At the r2SCAN level, orthorhombic SiS<sub>2</sub> (silicon disulfide) (No. 33) (biaxially strained by -0.75% in the (001) plane) (remark: without LO-TO splitting) shows a highest phonon wavenumber at q = 0 (without LO–TO splitting) of 574 cm⁻¹. As measured, unstrained SiS2 (bulk chain structure of edge-sharing tetrahedra, Ibam) has a highest zone-centre phonon of 630 cm⁻¹ (Raman). At the PBEsol level, monoclinic MgCd<sub>2</sub>BeSe<sub>4</sub> (No. 6) (in the MgCd<sub>2</sub>BeS<sub>4</sub> lattice) (remark: without LO-TO splitting) shows a highest phonon wavenumber at q = 0 (without LO–TO splitting) of 562 cm⁻¹. At the Stillinger-Weber (force field) level, Hg3CdS2Se2 (Cmm2) (remark: without LO-TO splitting) shows a highest phonon wavenumber at q = 0 (without LO–TO splitting) of 347 cm⁻¹. At the PBEsol level, orthorhombic CsRbAu<sub>2</sub>O<sub>4</sub> (No. 38) (under an applied pressure of 3 GPa) (remark: without LO-TO splitting) shows a highest phonon wavenumber at q = 0 (without LO–TO splitting) of 617 cm⁻¹. At the HSE12s level, tetragonal CaPd<sub>3</sub>B (No. 99) ([001], [110] shear strain component = +4.5%) (remark: without LO-TO splitting) shows a highest phonon wavenumber at q = 0 (without LO–TO splitting) of 458 cm⁻¹. According to PBEsol, TiMoSi2 (Immm) (remark: without LO-TO splitting) has a highest phonon wavenumber at q = 0 (without LO–TO splitting) of 414 cm⁻¹. According to PBEsol, Sc3ZnAl2 (P4/mmm) (-1.5% biaxial strain in the (110) plane) (remark: without LO-TO splitting) has a highest phonon wavenumber at q = 0 (without LO–TO splitting) of 300 cm⁻¹. According to HSE06+D3, rhombohedral Y<sub>2</sub>CBr<sub>2</sub> (No. 166) ([11-20], [0001] shear strain component = +1.2%) (remark: without LO-TO splitting) has a highest phonon wavenumber at q = 0 (without LO–TO splitting) of 523 cm⁻¹. At the r2SCAN level, rhombohedral Al<sub>3</sub>B<sub>2</sub>As<sub>5</sub> (No. 160) (remark: without LO-TO splitting) shows a highest phonon wavenumber at q = 0 (without LO–TO splitting) of 664 cm⁻¹. According to PBEsol, SrZnO2 (Pnma) (remark: without LO-TO splitting) has a highest phonon wavenumber at q = 0 (without LO–TO splitting) of 630 cm⁻¹. At the r2SCAN level, rhombohedral Mg<sub>3</sub>Zr<sub>2</sub> (No. 166) (biaxially strained by +1% in the (0001) plane) (remark: without LO-TO splitting) shows a highest phonon wavenumber at q = 0 (without LO–TO splitting) of 251 cm⁻¹. At the r²SCAN+D3(BJ) level, monoclinic ScAs<sub>3</sub>Se<sub>4</sub>Te<sub>2</sub> (No. 8) (remark: without LO-TO splitting) shows a highest phonon wavenumber at q = 0 (without LO–TO splitting) of 276 cm⁻¹. According to r2SCAN, Cs2LiInF6 (P-3m1) (+1.5% shear strain between [11-20] and [0001]) (remark: without LO-TO splitting) has a highest phonon wavenumber at q = 0 (without LO–TO splitting) of 520 cm⁻¹. According to r2SCAN, monoclinic GeCu<sub>2</sub>O<sub>4</sub> (No. 15) (ε_[100] = +2.4%, uniaxial) (remark: without LO-TO splitting) has a highest phonon wavenumber at q = 0 (without LO–TO splitting) of 766 cm⁻¹. At the HSE06 level, hexagonal AuCuGa<sub>2</sub>O<sub>4</sub> (No. 187) (under an applied pressure of 4 GPa) (remark: without LO-TO splitting) shows a highest phonon wavenumber at q = 0 (without LO–TO splitting) of 770 cm⁻¹. At the PET-OMat-S+D3(BJ) (machine-learned potential) level, SnZnSe2 (R3m) (remark: without LO-TO splitting) shows a highest phonon wavenumber at q = 0 (without LO–TO splitting) of 238 cm⁻¹. At the PBEsol level, orthorhombic TiWCoCu (No. 47) (uniaxial ε_[001] = +2%, ε<sub>⊥</sub> = 0) (remark: without LO-TO splitting) shows a highest phonon wavenumber at q = 0 (without LO–TO splitting) of 321 cm⁻¹. At the SevenNet-0 (machine-learned potential) level, Nb8AsP7 (Cmm2) (at 12 GPa) (remark: without LO-TO splitting) shows a highest phonon wavenumber at q = 0 (without LO–TO splitting) of 372 cm⁻¹. According to PBEsol, MAX-phase niobium gallium carbide (biaxially strained by +2.4% in the (10-10) plane) (remark: without LO-TO splitting) has a highest phonon wavenumber at q = 0 (without LO–TO splitting) of 662 cm⁻¹. At the HSE06 level, orthorhombic LaMoN<sub>3</sub> (No. 26) (remark: without LO-TO splitting) shows a highest phonon wavenumber at q = 0 (without LO–TO splitting) of 967 cm⁻¹. At the PBEsol level, tetragonal Ta<sub>2</sub>W<sub>2</sub>Co (No. 139) (remark: not the ground state; without LO-TO splitting) shows a highest phonon wavenumber at q = 0 (without LO–TO splitting) of 206 cm⁻¹. At the PBEsol level, Ac2O3 (P-3m1) (at 4 GPa) (remark: without LO-TO splitting) shows a highest phonon wavenumber at q = 0 (without LO–TO splitting) of 427 cm⁻¹. According to MACE-MPA-0 (machine-learned potential), Pd3TeS3Se2 (Cm) (remark: without LO-TO splitting) has a highest phonon wavenumber at q = 0 (without LO–TO splitting) of 256 cm⁻¹. At the PBEsol level, BaSi2 (P4332) (+0.5% uniaxial strain along [001]) (remark: without LO-TO splitting) shows a highest phonon wavenumber at q = 0 (without LO–TO splitting) of 368 cm⁻¹. Experimentally, BaSi2 (orthorhombic, Pnma) has a highest zone-centre phonon of 486 cm⁻¹ (film, Raman microscopy).